{"compound": "PbFCl-type ILaO", "space_group": "P4/nmm", "method": "HSEsol", "theoretical energy band gap [eV]": 4.7, "measured": "optical gap 4.82 eV (powder, diffuse reflectance edge)"}